When ZrPbO3 (Pbam) is measured, the volume is 14.25 Å³/atom (300 K, diffraction). We ran DFT (LDA) on ZrPbO3 (R-3c) and found that its volume is 13.7 Å³ per atom.

We ran DFT-PBEsol on CoTiSi (P-62m) (under uniaxial strain of -1.2% in the [11-20] direction) and found that its volume is 12.5 Å³ per atom.

We ran PET-OMat-S (machine-learned potential) on YRbTe2 (R3m) and found that its B_0 is 26 GPa.

We ran rVV10 on InSbS3 (Cmc2_1) (remark: without LO-TO splitting) and found that its ω_max(Γ) is 294 cm^-1.

When PbSi3CGe3 (Pmm2) ((100) biaxial strain, ε = +3.6%) is calculated with r²SCAN+SOC, the electronic DOS in a window of about ±0.2 eV centered on the Fermi energy is 0.026 states/eV per atom.

We ran PET-OMat-S (machine-learned potential) on Al5N2PAs2 (Cm) and found that its θ_D from the mean sound velocity is 526.1 K.

We ran DFT-PBEsol on hexagonal InFeO3 (P63/mmc) (at 3 GPa) (remark: not the ground state) and found that its magnetization M is 0.54 Bohr magnetons per atom.

We ran HSEsol on BeCaPH (P3m1) and found that its theoretical electronic band gap is 1.66 eV.

We ran DFT (r2SCAN) on KRb3S2 (P-4m2) and found that its static relative permittivity is 5.9.

In the lab, unstrained TiPbO3 (P4mm) shows a volume of 12.63 Å³/atom (diffraction). We ran PET-OMAD-S+D3(BJ) (machine-learned potential) on tetragonal perovskite TiPbO3 ((100) biaxial strain, ε = +1%) and found that its volume is 12.2 Å³ per atom.

We ran mBJ on PbAgCl3 (Pm) and found that its effective mass of electrons is 1.07 m0.

When Al2Hf4CN (P-3m1) is calculated with hybrid DFT (HSE06), the electronic DOS in a window of about ±0.2 eV centered on the Fermi energy is 0.273 states/eV per atom.

We ran MACE-MPA-0 (machine-learned potential) on GeSn3 (Cmme) and found that its formation energy is 0.11 eV/atom.

When SiGe (P-6m2) is calculated with WC, the volume is 21.3 Å³ per atom.

When Mn3Ge (I4/mmm) ((100) biaxial strain, ε = -0.5%) is calculated with DFT-PBEsol (remark: not the ground state; without LO-TO splitting), the ω_max(Γ) is 322 cm^-1.

We ran SG4 on AlB2 (P6/mmm) and found that its volume is 8.4 Å³ per atom.

When InPd9Sb2 (P-3m1) is calculated with hybrid DFT (HSE06), the electronic DOS in a window of about ±0.4 eV centered on the Fermi energy is 0.256 states/eV per atom.

We ran hybrid DFT (HSE06) on Zn2As2O7 (C2/c) and found that its theoretical electronic band gap is 4.18 eV.

When SnTiSe2Te2 (P2/m) is calculated with rVV10, the volume is 28.6 Å³ per atom.

When CsZnBiBr6 (P312) is calculated with DFT (LDA) (remark: without LO-TO splitting), the ω_max(Γ) is 178 cm^-1.

When Al2GaB2P5 (R3m) is calculated with hybrid DFT (HSE06), the formation energy is -0.33 eV/atom.

When Sn2Zn2SbP3 (C2) is calculated with hybrid DFT (HSE06), the theoretical electronic band gap is 1.06 eV.

We ran DFT (r2SCAN) on ullmannite-type IrSbSe (remark: without LO-TO splitting) and found that its ω_max(Γ) is 239 cm^-1.

When ZnGaInO4 (R3m) ((0001) biaxial strain, ε = +2%) is calculated with DFT-PBEsol, the E_strain is 6.994 meV per atom and the mean in-plane stress σ_∥ (positive = tensile) is 4.795 GPa.